compound, space group, system, functional, remark, result, experiment
tetragonal La2Y4Li5Au, I4/mmm, -, SevenNet-l3i5 (machine-learned potential), -, elastic stiffness constant C44 13.57 GPa; Poisson's ratio (Hill) 0.349; polycrystalline longitudinal elastic wave velocity vl 3.284 km/s; polycrystalline shear wave velocity 1.583 km/s; elastic Debye temperature θD 178.1 K, -
triclinic C20H13Br2Sb, P-1, -, HSE06+D3, doubtful, CBM effective mass 4.08 m_e, -
Ca2FeRh3, R-3m, -, DFT (PBEsol), not the ground state, atomic volume 17 Å3/atom, -
V5RuGe2, P-4m2, -, HSE03, without LO-TO splitting, ω_max(Γ) 311 cm-1, -
orthorhombic FeCo5, Cmmm, -, PET-OMat-S (machine-learned potential), -, E_f 0.0 eV atom⁻¹, -
tetragonal ScPt2Ga7, I4/mmm, +2.4% biaxial strain in the (110) plane, SevenNet-0 (machine-learned potential), -, E_strain 2.546 meV atom⁻¹; half-trace of the in-plane stress tensor (compression negative) 0.963 GPa, -
Fe2Pd6Au, Fmmm, spins alternating (110) planes, DFT (r2SCAN), -, mean density of states in a window of roughly ±0.4 eV centred on EF 0.737 states/eV per atom; maximum atom-resolved spin moment 3.440 Bohr magnetons, -
tetragonal AgBiSiSe4, I-4, -, PET-OMAD-S (machine-learned potential), -, atomic volume 26 Å3/atom, -
monoclinic gold monosulfide, P21/c, -, r²SCAN+D3(BJ), -, Hill-averaged shear modulus GH 21.88 GPa; E_VRH 58.14 GPa; Poisson's ratio (Hill) 0.329; polycrystalline longitudinal elastic wave velocity vl 3.022 km/s; polycrystalline shear wave velocity 1.527 km/s, -
tetragonal MgHfPtZn, P42/mmc, -, mBEEF, -, atomic volume 17 Å3/atom, -
tetragonal Pd5Ag2As, I4/mmm, -0.75% biaxial strain in the (110) plane, DFT (PBEsol), -, mean density of states in a window of roughly ±0.2 eV centred on EF 0.489 states/eV per atom; E_strain 0.703 meV atom⁻¹; half-trace of the in-plane stress tensor (compression negative) -0.919 GPa, -
Zn3S2Se, R3m, -, MACE-MPA-0 (machine-learned potential), -, E_f -0.8 eV atom⁻¹, -
orthorhombic Cu2Fe5Pd, Imm2, -, DFT (PBEsol), -, theoretical electronic band gap 0.0 eV, -
orthorhombic TaAg2, Immm, -, DFT (PBEsol), -, bulk elastic modulus 168 GPa, -
orthorhombic TaPt2Pd, Pmmn, +0.8% biaxial strain in the (001) plane, vdW-DF-C09, -, theoretical electronic band gap 0.0 eV, -
rhombohedral HgMg2S2Se, R3m, -, PET-OMAD-S+D3(BJ) (machine-learned potential), -, atomic volume 24 Å3/atom, -
tetragonal FeCo8, I4/mmm, -, DFT (r2SCAN), doubtful: it includes the strain energy of another functional's geometry, E_f 0.0 eV atom⁻¹, -
triclinic Y6PbGe3Si4, P1, -3% biaxial strain in the (001) plane, DFT (PBEsol), -, atomic volume 21 Å3/atom, -
monoclinic Ta2Mo4C3, C2/m, C2/m order with 39% unlike pairs, DFT (r2SCAN), -, atomic volume 13 Å3/atom, -
anti-CdCl2-type caesium oxide, -, -, DFT-LDA, doubtful: it includes the strain energy of another functional's geometry, E_f -1.3 eV atom⁻¹, "formation enthalpy = -82.1 kcal/mol, or -1.19 eV/atom (298 K)"
orthorhombic ZrTaVMoS8, Pmm2, -, r²SCAN+D3(BJ), -, degree of spin polarisation around EF 32.45 %, -
TiPdCuIn, F-43m, -, DFT-LDA, -, E_f -0.4 eV atom⁻¹, -
tetragonal tristrontium aluminate, I4/mmm, +1.2% biaxial strain in the (100) plane, DFT (r2SCAN), -, CBM effective mass 0.60 m_e, -
tetragonal magnesium boron nitride, P4/mmm, -, MACE-MPA-0 (machine-learned potential), -, atomic volume 11 Å3/atom, Mg3BN3 (P63/mmc): volume = 12.46 Å³/atom (diffraction)
CaNaAuGeS4, C2, on the lattice of CaAgAuGeS4, hybrid DFT (HSE06), -, theoretical electronic band gap 2.3 eV, -
zircon-type ScPO4, I41/amd, -, mBJ, doubtful, CBM effective mass 6.77 m_e, -
Fe3InCd2, P4/mmm, -, PBEsol+DMFT, -, theoretical electronic band gap 0.0 eV, -
rhombohedral copper chromium disulfide, R3m, -, DFT (PBEsol), -, calculated density 4.211 g/cm3; mean nearest-neighbour distance 2.230 angstrom; unit cell dimension a 3.734 angstrom; c 17.61 angstrom; average nearest-neighbor distance at the 4-coordinate Cr site 2.272 angstrom, "a = 3.492, c = 18.87 Å"
monoclinic MgCd2Sc6In3, C2/m, -, MACE-MPA-0 (machine-learned potential), -, atomic volume 23 Å3/atom, -
rhombohedral TiIn2AlO6, R3, -, CHGNet 0.3.0 (machine-learned potential), -, lowest zone-center optical phonon frequency (negative if imaginary) 103.9 cm-1, -
orthorhombic Ba4NiAgO8, Cmmm, -1% uniaxial strain along [100], PBEsol+DMFT, -, long-time d-shell moment in the paramagnet (maximum over sites) 0.103 Bohr magnetons; largest instantaneous d-shell magnetic moment 1.206 Bohr magnetons; quasiparticle mass enhancement 1.126, -
InGaAl2BAs5, Cm, -, DFT (r2SCAN), -, atomic volume 22 Å3/atom, -